First-principles data

We ran DFT (PBE) on V$_{6}$Ta$_{2}$Hf (#74) and found that its average volume per atom is 15.5 Å3/atom.
We ran r2SCAN+U on CrTi2O5 (Cmcm) and found that its average volume per atom is 11.4 Å3/atom. In experiments on CrTi2O5 (C2/c), the volume is 10.37 Å³/atom (diffraction).
When orthorhombic NaOH is calculated with r2SCAN+rVV10, the average volume per atom is 10.2 Å3/atom. As measured, NaOH (P21/m) has a volume of 10.98 Å³/atom (diffraction).
We ran DFT (r2SCAN) on AcNi4Pb (Cmmm) and found that its average volume per atom is 17.1 Å3/atom.
When Cs3Ni2I7 (Cm) is calculated with r2SCAN+rVV10, the average volume per atom is 49.9 Å3/atom.
When Ag2RuSbO6 (Pm) is calculated with DFT (r2SCAN), the average volume per atom is 13.2 Å3/atom.
We ran DFT (r2SCAN) on LiNaCO$_{3}$ (#189) and found that its average volume per atom is 11.0 Å3/atom. As measured, LiNaCO3 (P1) has a volume of 10.78 Å³/atom (295 K, diffraction).
We ran DFT (r2SCAN) on MgBa$_{3}$N (#194) and found that its average volume per atom is 39.2 Å3/atom.
When TiCuS$_{2}$ (#156) is calculated with DFT (r2SCAN), the average volume per atom is 16.8 Å3/atom.
When Co$_{2}$SeCl$_{2}$ (#119) is calculated with DFT (r2SCAN), the average volume per atom is 23.5 Å3/atom.
When Mn$_{2}$NaO$_{4}$ (#2) is calculated with r2SCAN+U, the average volume per atom is 11.7 Å3/atom.
We ran DFT (r2SCAN) on Fe$_{2}$CuKO$_{4}$ (#4) and found that its average volume per atom is 15.5 Å3/atom.
When C15 Ir$_{2}$Sc is calculated with DFT (PBE), the average volume per atom is 16.9 Å3/atom. As measured, it has a volume of 16.53 Å³/atom (diffraction).
We ran r2SCAN+U on CrMnI$_{4}$ (#2) and found that its average volume per atom is 36.0 Å3/atom.
We ran DFT (r2SCAN) on Fe$_{2}$Mn$_{2}$O$_{5}$ (#12) and found that its average volume per atom is 10.9 Å3/atom.
When WTa$_{2}$SiC (#63) is calculated with DFT (r2SCAN), the average volume per atom is 13.8 Å3/atom.
We ran DFT (r2SCAN) on BePt$_{6}$Ni (#225) and found that its average volume per atom is 14.1 Å3/atom.
We ran r2SCAN+rVV10 on CoYGeH$_{2}$ (#187) and found that its average volume per atom is 11.6 Å3/atom.
When ZnAgPS$_{4}$ (#82) is calculated with DFT (r2SCAN), the average volume per atom is 22.2 Å3/atom. Experiment gives ZnAgPS4 (Pna21) a volume of 20.59 Å³/atom (diffraction).
When BeCoB (#107) is calculated with DFT (r2SCAN), the average volume per atom is 7.5 Å3/atom.
We ran r2SCAN+U on Cr$_{2}$Fe$_{4}$O$_{9}$ (#9) and found that its average volume per atom is 10.0 Å3/atom.
We ran r2SCAN+rVV10 on Cd2MnI6 (P-31m) and found that its average volume per atom is 35.1 Å3/atom.
We ran DFT (r2SCAN) on K4Mn3Br12 (I4/m) and found that its average volume per atom is 30.2 Å3/atom.
We ran vdW-DF-cx on SrBa$_{2}$I$_{6}$ (#189) and found that its average volume per atom is 38.7 Å3/atom.